Compound, Space group, Case, Method, Result, measured
AlNaS2, "R3m, no. 160", using the AgAlS2 cell parameters, r2SCAN50, theoretical smallest valence-to-conduction band gap at the same k-point 6.572 eV; median optical transition energy 10.59 eV, -
AlAgGeS4, "I-4, no. 82", uniaxial strain ∥ [001]: -2%, SCAN0, theoretical smallest valence-to-conduction band gap at the same k-point 4.353 eV; median optical transition energy 7.894 eV, -
C7H3F2N, "P21/m, no. 11", 6 GPa, GW (G0W0@PBEsol), theoretical smallest valence-to-conduction band gap at the same k-point 5.176 eV, -
InAuGeS4, "I-4, no. 82", -, B1WC, theoretical smallest valence-to-conduction band gap at the same k-point 2.054 eV, -
CdHg3Se4, R3m, -, PBE0, theoretical smallest valence-to-conduction band gap at the same k-point 0.526 eV, -
Sr3Bi2O8, R-3m, -, GW (G0W0@PBE), theoretical smallest valence-to-conduction band gap at the same k-point 3.066 eV, -
CaSr4Te5, "R-3m, no. 166", -, DFT (r2SCAN), theoretical smallest valence-to-conduction band gap at the same k-point 2.888 eV, -
B4BiAsSb2, "Amm2, no. 38", -, vdW-DF2, theoretical smallest valence-to-conduction band gap at the same k-point 0.293 eV, -
C3H5AuClN, P21/m, -, rVV10, theoretical smallest valence-to-conduction band gap at the same k-point 3.500 eV, -
Bi3SbO2S4, "Cm, no. 8", -, DFT (r2SCAN), theoretical smallest valence-to-conduction band gap at the same k-point 1.750 eV, -
C13H6F3I2N, "P212121, no. 19", 2 GPa, B1WC, theoretical smallest valence-to-conduction band gap at the same k-point 3.023 eV, -
Ti2PbBaO6, "Amm2, no. 38", -, HSE03, theoretical smallest valence-to-conduction band gap at the same k-point 3.526 eV, -
rhombohedral BaBiO3, R-3, -1% uniaxial strain along [0001], hybrid DFT (HSE06), theoretical smallest valence-to-conduction band gap at the same k-point 2.066 eV; strain energy E_s 0.826 meV per atom; axial stress under uniaxial loading (tensile positive) -1.359 GPa, -
SnAl4SiTe2, "I-4, no. 82", "ε_biax = +2% in the (001) plane, all other strains zero", hybrid DFT (HSE06), theoretical smallest valence-to-conduction band gap at the same k-point 1.573 eV; strain energy E_s 7.940 meV per atom; direction-averaged in-plane stress σ_ip (positive for tension) 2.166 GPa, -
C6H16O4P2, "P-1, no. 2", 8 GPa, HSE06+D3, theoretical smallest valence-to-conduction band gap at the same k-point 5.351 eV, -
ferroelectric lithium niobate, -, strained +4.5% in shear between [0001] and [11-20], hybrid DFT (HSE06), theoretical smallest valence-to-conduction band gap at the same k-point 5.023 eV; strain energy E_s 4.014 meV per atom; shear stress 2.806 GPa, "unstrained LiNbO3 (R3c): smallest direct gap = 3.9 eV (single crystal, 298 K, direct transition)"
chalcopyrite lithium gallium selenide, -, using the LiAlSe2 cell parameters, HSE12, theoretical smallest valence-to-conduction band gap at the same k-point 3.548 eV, "unstrained LiGaSe2 (I-42d): band gap = 3.4 eV (powder, optical band gap)"
Si2H4O2SSe, "Pc, no. 7", 2 GPa, rVV10, theoretical smallest valence-to-conduction band gap at the same k-point 3.038 eV, -
lithium tin trichloride, "P1, no. 1", -, hybrid DFT (HSE06), theoretical smallest valence-to-conduction band gap at the same k-point 4.345 eV, -
K4HClBr2, "P2/m, no. 10", -, DFT (r2SCAN), theoretical smallest valence-to-conduction band gap at the same k-point 4.491 eV, -
ZrScNO2, "Imma, no. 74", -, hybrid DFT (HSE06), theoretical smallest valence-to-conduction band gap at the same k-point 1.293 eV; median optical transition energy 7.136 eV, -
MgRaAsH, "P3m1, no. 156", -, DD-RSH-CAM, theoretical smallest valence-to-conduction band gap at the same k-point 2.888 eV, -
BiSr5PO2, "Cm, no. 8", using the Ba5BiPO2 cell parameters, PBEsol+D3(BJ), theoretical smallest valence-to-conduction band gap at the same k-point 0.700 eV, -
β-indium monoselenide, -, strained +1.12% in shear between [11-20] and [1-100], HSE06+D3, theoretical smallest valence-to-conduction band gap at the same k-point 1.268 eV; strain energy E_s 0.275 meV per atom; shear stress 0.261 GPa, "unstrained InSe (P63/mmc): band gap = 1.34 eV (12 K, photoluminescence)"
BiN2F5, "Immm, no. 71", -, GW (G0W0@r2SCAN), theoretical smallest valence-to-conduction band gap at the same k-point 6.629 eV, -
Al3Ga2Sc3As8, "Cmm2, no. 35", -, PBEsol0, theoretical smallest valence-to-conduction band gap at the same k-point 2.043 eV, -
Al4GaIn3SbAs7, "Pm, no. 6", (100)-plane biaxial strain: +3.6%, r2SCAN0, theoretical smallest valence-to-conduction band gap at the same k-point 1.445 eV, -
BaGeBr6, "Fm-3m, no. 225", -, hybrid DFT (HSE06), theoretical smallest valence-to-conduction band gap at the same k-point 1.802 eV, -
HfSc2SrO6, "R-3, no. 148", -, DD-RSH-CAM, theoretical smallest valence-to-conduction band gap at the same k-point 7.677 eV, -
molybdenum trioxide-II, "P21/m, no. 11", -, hybrid DFT (HSE06), theoretical smallest valence-to-conduction band gap at the same k-point 4.135 eV; median optical transition energy 7.113 eV, "MoO3 (orthorhombic alpha-MoO3, Pnma): smallest direct gap = 3.2 eV (nanostructure, diffuse reflectance spectroscopy)"
Ga2Ca2O5, "Ima2, no. 46", -, WC, theoretical smallest valence-to-conduction band gap at the same k-point 2.297 eV, -
Sn2TeSe6, "P-31m, no. 162", -, GW (G0W0@HSE06), theoretical smallest valence-to-conduction band gap at the same k-point 1.744 eV, -